DFT results

According to DFT-PBE, SnPSe3 (P21/c) (-3% uniaxial strain along [100]) has an a-axis lattice constant of 6.746 Å, a b-axis length of 7.926 Å, a c of 12.05 Å, a D_calc of 4.779 g/cm^3, an average nearest-neighbor distance ⟨d_NN⟩ of 2.349 Å and a distance from phosphorus to the closest atom in its first coordination shell of 2.199 Å. Experiment gives SnPSe3 (P21/c) a = 6.808, b = 7.682, c = 11.667 Å (single crystal, 293 K, single-crystal X-ray diffraction, on the paper's own axes). Experiment gives unstrained SnPSe3 (P21/c) a density of 5.056 g/cm³ (single crystal, calculated from X-ray cell).